## ordered CsPbCl₁.₅Br₁.₅ in Cm, (100)-plane biaxial strain: +1.6%, cell clamped out of plane
LDA results
directionally averaged hole effective mass (harmonic mean): 0.212 m₀
energy relative to the unstrained structure: 2.563 meV atom⁻¹
avg. in-plane stress (+ = tension): 0.763 GPa

## ordered MoSe₀.₅Te₁.₅, atomically thin sheet, in-plane strain: +3%, biaxial
LDA results
theoretical band-gap energy: 0.0 eV

## Cu3Au-type PdCu₃
PBEsol results
lattice parameter a: 3.656 Å
ρ: 10.09 g/cm3
⟨d_NN⟩: 2.585 Å
minimum first-shell coordination distance d_min of Pd: 2.585 Å
first-shell Pd bond distance (max.): 2.585 Å
expt.: a = 3.662 Å (α', ordered Cu3Au type)

## Ba3 O9 Sn2 Zr1 in P4/mmm, +1.2% (001) biaxial strain
PBE0@PBE results
theoretical minimum direct band gap: 3.669 eV

## ordered TlSn₀.₅Ge₀.₅Cl₃ in Pm
MS2 results
directionally averaged hole effective mass (harmonic mean): 1.091 m₀

## Ca2 Cl1 Fe1 O3, atomically thin sheet, in-plane strain: -2%, biaxial
r2SCAN results
net magnetic moment μ: 0.7 μB/atom

## Al1 V1 in P-6m2, -0.75% (0001) biaxial strain
PBEsol results
volume: 14 Å³/atom

## Ge1 Hf1 In2 O7 in Cm
LDA results
volume: 14 Å³/atom

## 1T-SnSe2 in P-3m1
PBE+D3(BJ) results
lattice parameter a: 3.841 Å
c lattice constant: 6.004 Å
ρ: 5.988 g/cm3
⟨d_NN⟩: 2.731 Å
expt.: a = 3.811, c = 6.141 Å (diffraction), density 6.01 g/cm³ (trigonal)

## B2 NiAl in Pm-3m, -0.75% biaxial strain in the (001) plane
PBEsol results
min. optical phonon freq. at Γ (imag. as negative): 304.4 1/cm

## Cd1 S4 Sc2 in P1
LDA results
volume: 24 Å³/atom

## Cd1 Cl1 I2 Mg2 P1 in P4/mmm, +1% [001] uniaxial strain
PET-OMAD-S (machine-learned potential) results
volume: 26 Å³/atom